formula & space group & system & theory & remark & result & measured \\
\hline
hexagonal Ba-Au compound BaAu & P6$_3$/mmc, No. 194 & - & DFT-LDA & - & DOS near E$_F$ (about ±0.4 eV) 0.768 states/eV per atom & - \\
orthorhombic Mo-Al-Pt compound Mo$_4$AlPt$_3$ & Amm2, No. 38 & - & r2SCAN meta-GGA & - & formation enthalpy -0.32 eV/atom & - \\
tetragonal Mg-Nb-Ru compound MgNb$_2$Ru$_3$ & P4/mmm, No. 123 & - & WC & doubtful: the average over energy may be far from the value at the Fermi level itself, and can even change the other way & DOS near E$_F$ (about ±0.2 eV) 0.445 states/eV per atom & - \\
β-WB & - & uniaxial [010] strain of -2.4% & HSE06 hybrid DFT & - & calculated band-gap energy 0.00 eV & unstrained WB (Cmcm): band gap = 0 eV (a metal, no gap) \\
cubic Pt-Al-Sn compound PtAlSn & F$\bar{4}$3m, No. 216 & - & r2SCAN meta-GGA & - & bulk elastic modulus 134 GPa & - \\
LiNbO3-type MgTiO$_3$ & - & +2% [11$\bar{2}$0] uniaxial strain, lateral dimensions fixed & TASK & - & calculated lowest direct band-gap energy E$_{dir}$ 4.482 eV & unstrained MgTiO3 (geikielite, R-3): band gap = 3.7 eV \\
tetragonal cesium manganese arsenide (CsMnAs) & P4/nmm, No. 129 & - & rVV10 & not the ground state; without LO-TO splitting & ω$_{max}$(Γ) 266 cm^-1 & - \\
Cu2HgSiSe3S & Cm & - & DFT (PBEsol) & - & atomic volume 21.2 Å^3/atom & - \\
tetragonal copper zinc tin sulfide (Cu$_2$ZnSnS$_4$) & P$\bar{4}$2c, No. 112 & - & r2SCAN meta-GGA & - & calculated lowest direct band-gap energy E$_{dir}$ 0.450 eV & - \\
monoclinic La$_3$AsP & C2/m, No. 12 & - & DFT-LDA & - & DOS near E$_F$ (about ±0.4 eV) 0.898 states/eV per atom & - \\
orthorhombic Ba-Ir-Cu compound Ba$_2$IrCu & Amm2, No. 38 & - & HSE06 hybrid DFT & - & calculated band-gap energy 0.00 eV & - \\
trigonal Mg$_2$Be$_2$SSe$_3$ & P3m1, No. 156 & - & DFT (PBEsol) & - & c$_{13}$ 37.77 GPa; c$_{33}$ 135.3 GPa; c$_{44}$ 11.85 GPa; Poisson's ratio from the Hill-averaged bulk and shear moduli 0.345; longitudinal wave speed c$_L$ in a polycrystal 5.140 km/s; S-wave velocity of the polycrystalline material 2.497 km/s & - \\
rhombohedral In$_3$Al$_2$P$_4$Sb & R3m, No. 160 & same cell size and shape as In$_3$Ga$_2$P$_4$Sb & DFT (PBEsol) & - & lowest Γ-point phonon frequency excluding acoustic modes (imaginary reported as negative) 28.06 cm^-1 & - \\
tetragonal Ta-Nb-Rh-Al compound TaNbRh$_4$Al$_6$ & I4/mmm, No. 139 & - & PET-OMat-S (machine-learned potential) & - & atomic volume 14.6 Å^3/atom & - \\
Te2O3F2 & P-1 & - & rVV10 & - & atomic volume 14.6 Å^3/atom & - \\
tetragonal calcium cadmium silicide (CaCdSi) & P4/nmm, No. 129 & same cell size and shape as CaMgSi & HSE06 hybrid DFT & - & DOS near E$_F$ (about ±0.2 eV) 0.141 states/eV per atom & - \\
Ca2CuO3 & Immm & - & optB88-vdW & - & atomic volume 12.8 Å^3/atom & volume = 12.56 Å³/atom (diffraction) \\
orthorhombic Y-Pt-Pd compound YPt$_2$Pd & Cmmm, No. 65 & - & HSE06 hybrid DFT & - & calculated band-gap energy 0.00 eV & - \\
hexagonal tin magnesium selenide (SnMgSe$_2$) & P6$_3$mc, No. 186 & uniaxial [1$\bar{1}$00] strain of +0.8% & rSCAN & - & calculated band-gap energy 1.16 eV & - \\
tetragonal niobium molybdenum nitride (Nb$_3$Mo$_3$N$_4$) & P4mm, No. 99 & - & PET-OMat-S (machine-learned potential) & - & atomic volume 11.9 Å^3/atom & - \\
kotulskite (PdTe) & P6$_3$/mmc, No. 194 & -2.4% (10$\bar{1}$0) biaxial strain & r2SCAN meta-GGA & - & lowest Γ-point phonon frequency excluding acoustic modes (imaginary reported as negative) 53.19 cm^-1; electron-phonon mass enhancement parameter λ 0.608; electronic mean free path at T = 300 K 5.402 nm & unstrained PdTe (P63/mmc): electron–phonon coupling constant = 0.7 (polycrystal, by McMillan's formula, McMillan formula from Tc and a Debye temperature of 200 K) \\
rhombohedral NaBrCl$_2$ & R$\bar{3}$m, No. 166 & - & DFT (PBEsol) & doubtful: the cell is unstable against strain in DFT & c$_{11}$ 11.12 GPa; c$_{12}$ 26.89 GPa; c$_{13}$ 11.55 GPa; c$_{33}$ 16.69 GPa; c$_{44}$ 9.48 GPa & - \\
tetragonal Sc-Ti-Al compound ScTi$_2$Al$_4$ & I4/mmm, No. 139 & - & DFT (PBEsol) & - & DOS near E$_F$ (about ±0.2 eV) 0.945 states/eV per atom; G$_H$ 69.06 GPa; Young's modulus E in the Hill approximation 169.6 GPa; c$_{11}$ 171.0 GPa; c$_{12}$ 89.73 GPa; c$_{13}$ 61.89 GPa & - \\
tetragonal ordered Ge$_{0.75}$Si$_{0.25}$ & P$\bar{4}$m2, No. 115 & - & DFT (PBEsol) & - & lattice constant a 3.977 Å; c lattice constant 5.609 Å; crystallographic density D$_x$ 4.604 g/cm³; average distance from each atom to its closest neighbor 2.424 Å; minimum first-shell coordination distance d$_{min}$ of Ge 2.415 Å; maximum first-shell Ge–neighbour separation r$_{max}$ 2.452 Å & - \\